Computed values

Ag3Nb (Pm-3m, no. 221) was studied in DFT-PBE, where its density equals 9.458 g cm⁻³, its avg. NN distance r_NN equals 2.957 angstrom, its length of lattice vector a equals 4.182 angstrom and its mean distance between the niobium site and the 12 closest atoms equals 2.957 angstrom.
Within vdW-DF-cx, CaZrPd4Bi2 (R-3m) (at 8 GPa) is found to have a DOS near E_F (about ±0.2 eV) of 0.257 states/eV per atom.
Hg8CdMgSe10 (P3m1, no. 156) was studied in MACE-MPA-0 (machine-learned potential) (remark: without LO-TO splitting), where its highest Γ-point phonon frequency equals 257 cm⁻¹.
La2O2Se (P-3m1, no. 164) was studied in DFT-PBEsol, where its average volume per atom equals 20 Å^3/atom. In experiments on La2O2Se (P-3m1), the volume is 20.44 Å³/atom (diffraction).